CuCo5 in P-62m was studied in PBEsol, where its computed band-gap energy equals 0.00 eV.

Within HSE06+D3, YHBr2 in P63/mmc (+1.2% biaxial strain in the (0001) plane) is found to have a lowest Γ-point phonon frequency excluding acoustic modes (imaginary reported as negative) of 14.18 cm^-1.

Within MS-B86bl, NiAs-type SnPt is found to have a mean atomic volume of 20.1 Å³/atom. Measurements on it find a volume of 19.78 Å³/atom (diffraction).

Al₅Si in P-62m was studied in HSE06, where its computed band-gap energy equals 0.00 eV.

Within PBEsol, ZnNiAgSr in R3m is found to have a bulk modulus K of 57 GPa.

Within LDA, GeAs4STe6 in P-3m1 (on the lattice of GeSb4STe6) is found to have a near-Fermi-level density of states (DOS, window half-width ≈ 0.4 eV) of 0.249 states/eV per atom.

Within PBEsol, Ru₂TaZr in P4/mmm is found to have a mean atomic volume of 16.2 Å³/atom.

germanium diarsenide in Pa-3 was studied in MACE-MPA-0 (machine-learned potential) (remark: without LO-TO splitting), where its highest Γ-point phonon frequency equals 216 cm^-1.

WMoSc₂Mg₂O₈ in C2/m (uniaxially strained by +0.75% along [010]) was studied in vdW-DF2 (remark: not the ground state; doubtful: the run may have ended in a false, metastable or unconverged electronic or spin state), where its computed band-gap energy equals 0.00 eV.

Mg₄SiGeO₈ in F-43m was studied in r2SCAN+D3(BJ)-ATM (remark: without LO-TO splitting), where its highest Γ-point phonon frequency equals 810 cm^-1.

Cu₂GeSSe₂ in Cmc2₁ (biaxial ε_∥ = +1.2%, (010) plane) was studied in PBEsol (remark: without LO-TO splitting), where its highest Γ-point phonon frequency equals 316 cm^-1.

Within PET-OMAD-S+D3(BJ) (machine-learned potential), Cs2PbClBr5 in I4mm is found to have a lowest Γ-point phonon frequency excluding acoustic modes (imaginary reported as negative) of 31.17 cm^-1.

Au in Fm-3m (+2% uniaxial strain along [110]) was studied in HSE06, where its near-Fermi-level density of states (DOS, window half-width ≈ 0.2 eV) equals 0.236 states/eV per atom and its avg. Fermi velocity v_F equals 16.27 10⁵ m/s.

AlGaN₂ in Pmmn (+1.5% shear deformation between [010] and [001]) was studied in r2SCAN, where its strain-induced change in total energy equals 1.725 meV atom⁻¹ and its shear stress equals 4.167 GPa.

Sn₂SrRb₂Se₄ in C2/m was studied in r2SCAN, where its E_form equals -1.23 eV/atom.

ZnPt₄Ge₂ in P4/mmm was studied in PBEsol, where its lowest Γ-point phonon frequency excluding acoustic modes (imaginary reported as negative) equals 34.18 cm^-1.